We ran PBEsol on cubic Co4MoTi in F-43m, #216 and found that its density of states within about 0.2 eV of the Fermi level is 1.733 states/eV per atom, its spin polarisation near the Fermi level is -3.06 % and its largest spin moment on one atom is 0.149 μB.
When Ti4PtZn in C2/m is calculated with PBE+rVV10L, the density of states within about 0.2 eV of the Fermi level is 0.860 states/eV per atom.
We ran PBE on hexagonal Co4NiY in P-6m2, #187 and found that its density of states within about 0.2 eV of the Fermi level is 1.406 states/eV per atom, its spin polarisation near the Fermi level is -75.60 % and its largest spin moment on one atom is 1.515 μB.
When hexagonal Bi3In2Sb in P-6m2, #187 (under biaxial strain of -1.5% in the (10-10) plane) is calculated with PBE (remark: doubtful: the k-mesh, or the interpolation on it, may be too coarse), the density of states within about 0.2 eV of the Fermi level is 0.582 states/eV per atom.
When hcp osmium (at 5 GPa) is calculated with LDA, the density of states within about 0.2 eV of the Fermi level is 0.585 states/eV per atom and the mean Fermi velocity is 8.076 10⁵ m/s.
When Fe4CoNi3 in P4mm (-1.2% biaxial strain in the (100) plane) is calculated with revPBE, the density of states within about 0.2 eV of the Fermi level is 0.939 states/eV per atom, the spin polarisation near the Fermi level is -50.37 % and the largest spin moment on one atom is 2.512 μB.
When trigonal Ge2InSbTe5 in P3m1, #156 (-1.6% [1-100] uniaxial strain) is calculated with r2SCAN, the density of states within about 0.2 eV of the Fermi level is 0.272 states/eV per atom.
We ran r²SCAN+rVV10 on hexagonal CCrNRu in P63mc, #186 (at 7.5 GPa) and found that its density of states within about 0.2 eV of the Fermi level is 0.635 states/eV per atom.
We ran PBE on SiC in Pmm2 (+2.4% biaxial strain in the (010) plane) and found that its density of states within about 0.2 eV of the Fermi level is 0.150 states/eV per atom and its mean in-plane stress, positive in tension is 8.257 GPa.
When In4Se3 in R-3m is calculated with rev-vdW-DF2, the density of states within about 0.2 eV of the Fermi level is 0.436 states/eV per atom.
We ran SCAN on MgY2C2 in P-6m2 (remark: doubtful) and found that its density of states within about 0.2 eV of the Fermi level is 0.061 states/eV per atom.
When monoclinic As2Br2PtZr in Pm, #6 (in the unit cell of ZrPtP2Br2) is calculated with LDA (remark: doubtful), the density of states within about 0.2 eV of the Fermi level is 0.385 states/eV per atom.
When NiAs-type PtSb in P63/mmc is calculated with PBE, the density of states within about 0.2 eV of the Fermi level is 0.477 states/eV per atom.
When PdNi in R-3m (-0.75% biaxial strain in the (0001) plane) is calculated with PBEsol, the density of states within about 0.2 eV of the Fermi level is 1.611 states/eV per atom, the mean Fermi velocity is 2.935 10⁵ m/s, the spin polarisation near the Fermi level is -75.18 %, the largest spin moment on one atom is 0.775 μB, the energy relative to the unstrained cell is 1.857 meV/atom and the mean in-plane stress, positive in tension is -3.000 GPa.
We ran PBE on Cu3Au-type MnNi3 (under biaxial strain of -0.75% in the (001) plane) and found that its density of states within about 0.2 eV of the Fermi level is 0.980 states/eV per atom, its mean Fermi velocity is 2.705 10⁵ m/s, its spin polarisation near the Fermi level is 1.38 %, its largest spin moment on one atom is 3.169 μB, its energy relative to the unstrained cell is 1.079 meV/atom and its mean in-plane stress, positive in tension is -1.852 GPa. Measurements on unstrained MnNi3 (Pm-3m) find an ordered moment of 3.5 μB (for Mn, neutron diffraction).
We ran PBE on trigonal niobium hemicarbide in P-3m1, #164 (+1.5% [11-20] uniaxial strain) and found that its density of states within about 0.2 eV of the Fermi level is 0.439 states/eV per atom, its energy relative to the unstrained cell is 1.220 meV/atom and its uniaxial stress, positive in tension is 2.776 GPa.